Computed values

When HfTi₃H₈ (space group I4/mmm, tetragonal) is calculated with PBEsol, the D_calc is 6.205 g/cc, the average nearest-neighbor distance is 1.916 Å, the unit-cell edge length a is 4.587 Å, the length of lattice vector c is 8.398 Å, the average bond length from Ti to its 8 closest atoms is 1.911 Å and the average bond length from Hf to its 8 closest atoms is 1.997 Å.

We ran PBEsol on GaAl₂PN₄ (space group I4̄2m, tetragonal) and found that its D_calc is 3.974 g/cc, its average nearest-neighbor distance is 1.812 Å, its unit-cell edge length a is 4.761 Å, its length of lattice vector c is 7.767 Å and its mean distance d_avg of the 4 nearest atoms from the P site is 1.655 Å.

Experimentally, Be (P63/mmc) has a density of 1850 kg/m³ (at STP) and a = 2.27, c = 3.59 Å (hexagonal). When Be (space group P6₃/mmc, hexagonal) is calculated with PBEsol, the D_calc is 1.908 g/cc, the average nearest-neighbor distance is 2.202 Å, the unit-cell edge length a is 2.259 Å, the length of lattice vector c is 3.548 Å and the mean distance d_avg of the 12 nearest atoms from the Be site is 2.231 Å.

We ran r2SCAN on LaNbS₄ (space group C2/c, monoclinic) and found that its D_calc is 4.227 g/cc, its average nearest-neighbor distance is 2.457 Å, its unit-cell edge length a is 8.174 Å, its b is 13.84 Å, its length of lattice vector c is 6.213 Å and its β angle of the conventional unit cell is 126.4 °.

When NbPt (space group P6₃/mmc, hexagonal) is calculated with r2SCAN, the D_calc is 12.60 g/cc, the average nearest-neighbor distance is 2.684 Å, the unit-cell edge length a is 4.046 Å, the length of lattice vector c is 5.352 Å and the mean distance d_avg of the 8 nearest atoms from the Pt site is 2.688 Å.

When Ti₂Li (space group P6₃/mmc, hexagonal) is calculated with PBEsol, the D_calc is 3.602 g/cc, the average nearest-neighbor distance is 2.634 Å, the unit-cell edge length a is 4.405 Å, the length of lattice vector c is 5.633 Å and the mean distance d_avg of the 11 nearest atoms from the Li site is 2.792 Å.

In experiments on IrAl (Pm-3m), the density is 13.709 g/cm³ (X-ray) and a = 2.988 Å (polycrystal, X-ray diffraction). When B2 IrAl (space group Pm3̄m, cubic) is calculated with PBEsol, the D_calc is 13.61 g/cc, the average nearest-neighbor distance is 2.590 Å, the unit-cell edge length a is 2.991 Å and the mean distance d_avg of the 8 nearest atoms from the Ir site is 2.590 Å.

We ran PBEsol on AlB3N4 (space group Cm) and found that its D_calc is 3.419 g/cc, its average nearest-neighbor distance is 1.597 Å, its unit-cell edge length a is 9.970 Å, its b is 2.680 Å, its length of lattice vector c is 4.713 Å and its β angle of the conventional unit cell is 117.1 °.

When Si₃C (space group P4̄m2, tetragonal) is calculated with PBEsol, the D_calc is 2.744 g/cc, the average nearest-neighbor distance is 2.051 Å, the average bond length from Si to its 4 closest atoms is 2.175 Å and the average bond length from C to its 4 closest atoms is 1.976 Å.

Experimentally, YSi2 (P6/mmm) has a density of 4.265 g/cm³ (hexagonal, X-ray) and a = 3.83, c = 4.14 Å (diffraction). We ran PBEsol on YSi₂ (space group P6/mmm, hexagonal) and found that its D_calc is 4.315 g/cc, its average nearest-neighbor distance is 2.584 Å, its unit-cell edge length a is 4.072 Å, its length of lattice vector c is 3.887 Å and its mean distance d_avg of the 3 nearest atoms from the Si site is 2.351 Å.

We ran PBEsol on CdInGaTe₄ (space group I4̄, tetragonal) and found that its D_calc is 5.867 g/cc, its average nearest-neighbor distance is 2.688 Å, its unit-cell edge length a is 6.124 Å, its length of lattice vector c is 12.18 Å, its average bond length from In to its 4 closest atoms is 2.816 Å and its average bond length from Ga to its 4 closest atoms is 2.636 Å.

We ran PBEsol on Al₂AsP (space group P4̄m2, tetragonal) (4 + 4 superlattice) and found that its D_calc is 3.057 g/cc, its average nearest-neighbor distance is 2.412 Å, its unit-cell edge length a is 3.947 Å, its length of lattice vector c is 22.30 Å, its average bond length from P to its 4 closest atoms is 2.386 Å and its average bond length from As to its 4 closest atoms is 2.446 Å.